Calculated properties

We ran rev-vdW-DF2 on matlockite-type BaClF and found that its stiffness matrix element C33 is 66.5 GPa, its stiffness matrix element C44 is 20.6 GPa and its stiffness matrix element C66 is 25.3 GPa. In the lab, it shows a C33 of 65.6 GPa (sound velocities), a C44 of 20.4 GPa (sound velocities) and a C66 of 23.8 GPa (sound velocities).
We ran B3LYP on ZnAl$_{2}$O$_{4}$ spinel and found that its stiffness matrix element C33 is 296 GPa, its stiffness matrix element C44 is 151 GPa and its stiffness matrix element C66 is 151 GPa. Experiment gives it a C44 of 139 GPa (spinel, single crystal, 298 K, Brillouin scattering).
When C15 ZrFe$_{2}$ [Fd-3m] is calculated with BLYP, the stiffness matrix element C33 is 192 GPa, the stiffness matrix element C44 is 65.2 GPa and the stiffness matrix element C66 is 65.2 GPa.
When scheelite-type CaWO$_{4}$ is calculated with DFT-PBEsol, the stiffness matrix element C33 is 129 GPa, the stiffness matrix element C44 is 29.2 GPa and the stiffness matrix element C66 is 34.5 GPa. As measured, it has a C33 of 125 GPa (scheelite, single crystal, 298 K), a C44 of 33.61 GPa (300 K, ultrasound velocities) and a C66 of 40.3 GPa (1.5 K, ultrasound velocities).
When pyrite CoS$_{2}$ is calculated with B3LYP, the stiffness matrix element C33 is 49.2 GPa, the stiffness matrix element C44 is 45.3 GPa and the stiffness matrix element C66 is 91.1 GPa.
We ran r²SCAN+rVV10 on cubic perovskite KNiF$_{3}$ and found that its stiffness matrix element C33 is 182 GPa, its stiffness matrix element C44 is 39.5 GPa and its stiffness matrix element C66 is 39.5 GPa.
We ran HSEsol on Pb [Fm-3m] and found that its stiffness matrix element C33 is 60.9 GPa, its stiffness matrix element C44 is 22.0 GPa and its stiffness matrix element C66 is 22.0 GPa. Measurements on Pb (Fm-3m) find a C44 of 14.4 GPa (fcc, single crystal, 298 K).
We ran revPBE+D3 on hcp Y [P63/mmc] and found that its stiffness matrix element C33 is 85.5 GPa, its stiffness matrix element C44 is 26.6 GPa and its stiffness matrix element C66 is 27.0 GPa. When it is measured, the C33 is 76.9 GPa (hexagonal, single crystal, 298 K, adiabatic), the C44 is 24.31 GPa (hcp, single crystal, 300 K) and the C66 is 24.7 GPa (hcp, 300 K).
We ran DFT-r2SCAN on iron pyrite (FeS$_{2}$) and found that its stiffness matrix element C33 is 407 GPa, its stiffness matrix element C44 is 121 GPa and its stiffness matrix element C66 is 121 GPa. In experiments on FeS2 (Pa-3), the C44 is 107 GPa (pyrite).
When magnesite (MgCO3) [R-3c] is calculated with r²SCANh, the stiffness matrix element C33 is 163 GPa, the stiffness matrix element C44 is 60.6 GPa and the stiffness matrix element C66 is 98.1 GPa. Experimentally, it has a C33 of 156 GPa (magnesite, 298 K), a C44 of 54.8 GPa (magnesite) and a C66 of 93 GPa (Brillouin scattering).
When Y$_{3}$Ga$_{5}$O$_{12}$ [Ia-3d] is calculated with revPBE, the stiffness matrix element C33 is 236 GPa, the stiffness matrix element C44 is 82.6 GPa and the stiffness matrix element C66 is 82.6 GPa. Measurements on it find a C44 of 95.5 GPa (garnet).
We ran r²SCAN+rVV10 on strontianite (SrCO3) [Pnma] and found that its stiffness matrix element C33 is 114 GPa, its stiffness matrix element C44 is 41.1 GPa and its stiffness matrix element C66 is 29.8 GPa.